DFT results

crystal  symmetry  system  lab value  functional  remark  result
CrC  Cmcm  on the lattice of CrB  -  DFT-PBEsol  -  mean distance to the closest neighbouring atom 1.918 Å; average of the 2 shortest interatomic distances from the C site 1.984 Å
Ba$_{2}$BiSbO$_{6}$  R$\bar{3}$  (0001) plane strained biaxially by -1%  -  DFT-r2SCAN  -  calculated minimum vertical band gap 3.342 eV
Sr2GaGe  Amm2  -  -  PET-MAD-S 1.6 (machine-learned potential)  -  B$_{0}$ 38 GPa
BaAuZn2  R3m  -  -  PET-OMAD-S (machine-learned potential)  -  enthalpy of formation -0.36 eV atom⁻¹
MoNiAl$_{2}$  Fm$\bar{3}$m  (001) plane strained biaxially by +1%  -  DFT-r2SCAN  without LO-TO splitting  highest Γ-point phonon frequency 332 cm^-1
V$_{3}$Ni$_{2}$  I4/mmm  uniaxially strained by +1% along [001]  -  DFT-r2SCAN  -  density of electronic states g(E) within roughly 0.2 eV on either side of the Fermi level 0.859 states/eV per atom; ΔE vs. the undeformed cell 1.151 meV/atom; applied uniaxial stress (σ > 0 for tension) 3.083 GPa
La$_{2}$Co$_{5}$NiCu$_{4}$  Cmmm  -  -  DFT-HSE06  -  net magnetization 0.69 Bohr magnetons per atom
CBrN  Pmmn  at 6 GPa  -  DFT (LDA)  -  lowest ω$_{opt}$(Γ) (< 0 if imaginary) 104.1 cm^-1
Li2CaMgBrCl5  P1  -  -  DFT-PBEsol  -  enthalpy of formation -2.01 eV atom⁻¹
2H-tin disulfide  P$\bar{3}$m1  +3% [11$\bar{2}$0]/[1$\bar{1}$00] shear strain  -  MACE-MPA-0+D3(BJ) (machine-learned potential)  -  ΔE vs. the undeformed cell 2.919 meV/atom; shearing stress 1.405 GPa
CaAg2  Imma  -  formation enthalpy = -72.31 kJ/mol (KHg2 type, solution calorimetry)  DFT-r2SCAN  -  enthalpy of formation -0.28 eV atom⁻¹
Ti$_{3}$Cu$_{4}$  I4/mmm  uniaxially strained by -0.5% along [001]  unstrained Ti3Cu4 (I4/mmm): ordered moment = 0.17 μB (single crystal, for Ti, 5 K, single-crystal neutron diffraction)  DFT-r2SCAN  -  density of electronic states g(E) within roughly 0.2 eV on either side of the Fermi level 0.397 states/eV per atom; spin polarization near E$_{F}$ -5.89 %; max. atomic spin moment m$_{s}$ 0.382 μ_B; ΔE vs. the undeformed cell 0.128 meV/atom; applied uniaxial stress (σ > 0 for tension) -0.751 GPa